Calculated properties

When F6 Ni1 Pd1 Rb2 [P4/mmm] is calculated with r2SCAN+U, the largest atomic moment is 1.72 μB, the magnetisation is 0.00 T and the lead of parallel spins over the best other order is -201 meV per magnetic atom.
We ran r2SCAN+U on Ba2MnOF5 [Cmmm] and found that its formation energy is -3.44 eV/atom.
We ran r2SCAN+U on Fe1 K1 O2 [C222] and found that its formation energy is -1.68 eV/atom. In the lab, Fe1 K1 O2 (Pbca) shows a formation enthalpy of -691 kJ/mol (298 K, thermochemical tables).
We ran r2SCAN+U on KFe2F5 [I4/mmm] and found that its formation energy is -2.40 eV/atom.